Computed values

We ran SevenNet-l3i5 (machine-learned potential) on Al5AsN2PSb (Cm, #8) and found that its volume is 17.2 Å³ per atom.

We ran DFT-PBEsol on ZnTe (P-1) and found that its volume is 33.2 Å³ per atom. Experimentally, ZnTe (F-43m) has a volume of 28.08 Å³/atom (diffraction).

When HfTe6Ti2 (P-31m, #162) is calculated with rVV10, the volume is 29.2 Å³ per atom.

We ran DFT-PBEsol on Al5As4GaSb2 (Cm, #8) and found that its volume is 25.0 Å³ per atom.

We ran DFT-r2SCAN on tungsten dinitride (Fm-3m, #225) and found that its volume is 9.8 Å³ per atom. In the lab, WN2 (R-3m) shows a volume of 13.18 Å³/atom (diffraction).

We ran DFT-PBEsol on Ag3Al4Ni5Ti4 (P-43m, #215) and found that its volume is 13.8 Å³ per atom.

We ran MACE-MPA-0 (machine-learned potential) on Cu5Hf3 (P4/mmm, #123) and found that its volume is 15.6 Å³ per atom.

When CuAlSeTe (Cc) is calculated with MS0, the volume is 24.1 Å³ per atom.